Formula & Space group & System & Theory & Volume [Å³/atom] & measured \\
\hline
dicopper tin trisulfide (Cu$_{2}$SnS$_{3}$) & Cm, monoclinic & Imm2 site ordering & PET-OMAD-S (machine-learned potential) & 19.5 & Cu2SnS3 (Cc): volume = 20.11 Å³/atom (diffraction) \\
2H-CuGaO2 & P63/mmc & - & DFT (PBEsol) & 10.9 & CuGaO2 (R-3m): volume = 11.32 Å³/atom (diffraction) \\
Zn2Cd4SeTe5 & Pmm2 & +1.6% biaxial strain in the (010) plane & SevenNet-0+D3(BJ) (machine-learned potential) & 31.8 & - \\
Mo3CrCN3 & Pm & - & PET-MAD-S 1.6 (machine-learned potential) & 9.7 & - \\
tantalum trialuminide (TaAl$_{3}$) & Imm2, orthorhombic & - & SevenNet-l3i5 (machine-learned potential) & 16.4 & TaAl3 (I4/mmm): volume = 15.75 Å³/atom (293 K, diffraction) \\
KBaH$_{3}$ (potassium barium hydride) & Pm-3m, cubic & - & DFT-LDA & 19.0 & - \\
Sr2FeOsO6 & P4/mmm & - & DFT (PBE) & 12.4 & - \\
CaMgHf2P4 & P4/mmm, #123 & - & r2SCAN meta-GGA & 19.3 & - \\
SnSiO4 & P21 & at 5 GPa & PET-OMat-S (machine-learned potential) & 12.3 & - \\
NbTiSiGe & Pmmm, orthorhombic & uniaxial strain ε = +2% along [001] & PET-OMat-S (machine-learned potential) & 16.2 & - \\
FeCo$_{2}$Ni intermetallic & P4/mmm, tetragonal & +0.5% biaxial strain parallel to (100) & PET-OMat-S (machine-learned potential) & 11.1 & - \\
SiPCl & P1, triclinic & uniaxial strain ε = +0.8% along [001] & r2SCAN+D3(BJ) & 26.4 & - \\
SnGeSi$_{2}$O$_{8}$ & Cmm2, orthorhombic & - & rigid-ion Morse (force field) & 9.5 & - \\
HfZr3O8 & Pm & -2.4% biaxial strain in the (001) plane & DFT (PBEsol) & 11.4 & - \\
MoTaSe$_{2}$Te$_{2}$ & P-6m2, hexagonal & +3.6% biaxial strain parallel to (0001) & rev-vdW-DF2 & 24.7 & - \\
NaLiNbO$_{2}$ (sodium lithium niobium oxide) & P3m1, trigonal & P = 7.5 GPa & MACE-MPA-0 (machine-learned potential) & 12.2 & - \\
CdHgS$_{2}$ (cadmium mercury sulfide) & P-4m2, tetragonal & -1.5% biaxial strain parallel to (001) & DFT (PBE) & 26.2 & - \\
TiCu3O4 & P2/m & at 3 GPa & DFT (PBEsol) & 11.0 & - \\
PbSi$_{11}$ (lead silicide) & P3m1, trigonal & - & r2SCAN+SOC & 21.4 & - \\
Zn$_{6}$Cd$_{2}$S$_{7}$Se & Cm, monoclinic & +0.75% biaxial strain parallel to (010) & DFT (PBEsol) & 21.1 & - \\
HfMoN2 & P-6m2 & - & DFT (PBEsol) & 10.7 & - \\
Ba$_{5}$NiSn$_{3}$O$_{12}$ (barium nickel tin oxide) & P31m, trigonal & - & PBE+U & 16.9 & - \\
Co$_{2}$Pt$_{2}$GaGe (cobalt platinum gallium germanide) & P-6m2, hexagonal & - & DFT (PBEsol) & 13.4 & - \\
nickel (Ni) & Fm-3m, cubic & - & r2SCAN meta-GGA & 10.5 & volume = 10.94 Å³/atom (293 K, diffraction) \\